Within DFT-PBEsol, Br3CdCs (space group P63/mmc) (-0.5% [0001] uniaxial strain) is found to have a volume of 33.6 Å³/atom. Experimentally, unstrained Br3CdCs (P63mc) has a volume of 34.87 Å³/atom (293 K, diffraction).